Computed values

Task: estimate the MACE-MPA-0 (machine-learned potential) result for monoclinic Al4SbN3 (space group Cm, monoclinic).
Answer: volume per atom 15.4 Å^3/atom

Q: What does DFT-PBE give for orthorhombic Co3Ag3Sn2 (space group Pmm2, orthorhombic) ((100) in-plane biaxial strain of -2%) (remark: doubtful: the k-mesh, or the interpolation on it, may be too coarse)?
A: The largest local magnetic moment (spin contribution) is 1.528 Bohr magnetons.

Q: What does MACE-MPA-0 (machine-learned potential) give for trigonal B5Al3N8 (space group P3m1, trigonal)?
A: The enthalpy of formation is -0.94 eV atom⁻¹.

Task: estimate the r²SCAN+D3(BJ) result for Ag3CuCl2Br2 (space group R-3m).
Answer: harmonic mean of the directional hole effective masses 1.906 m_0

Task: estimate the HSE06@PBE result for smithsonite (ZnCO3).
Answer: calculated minimum vertical band gap 6.875 eV

Task: estimate the DFT-PBE result for cubic TiNbCo4 (space group F-43m, cubic).
Answer: volume per atom 12.4 Å^3/atom

Q: What does MACE-MPA-0 (machine-learned potential) give for NiAs-type CrTe (space group P6_3/mmc, hexagonal) (+2% [11-20] uniaxial strain, lateral dimensions fixed)?
A: The strain energy is 2.608 meV per atom and the stress along the uniaxial loading direction (positive for tension) is 1.774 GPa.

Q: What does DFT (LDA) give for Pt4AuCuSn2 (space group Amm2)?
A: The density of states N(E) averaged over approximately EF ± 0.2 eV is 0.356 states/eV per atom.

Q: What does DFT (LDA) give for a sheet of Pt2SSe2Te?
A: The calculated minimum vertical band gap is 0.797 eV.

Q: What does MACE-MPA-0+D3(BJ) (machine-learned potential) give for monoclinic Sn3GeSe8 (space group P2/m, monoclinic) (+2% [100] uniaxial strain)?
A: The volume per atom is 24.9 Å^3/atom.

Q: What does mBJ give for orthorhombic YNbO4 (space group Cmmm, orthorhombic)?
A: The calculated energy band gap is 3.20 eV.
Measurements on YNbO4 (C2/c) find a band gap of 4.4 eV (transmittance).

Q: What does DFT-PBE give for trigonal TaWN2 (space group P3m1, trigonal) ((0001) in-plane biaxial strain of +3%)?
A: The density of states N(E) averaged over approximately EF ± 0.2 eV is 0.663 states/eV per atom, the ⟨vF⟩ is 3.125 10⁵ m/s, the strain energy is 16.96 meV per atom and the average in-plane normal stress (+ tensile, − compressive) is 6.819 GPa.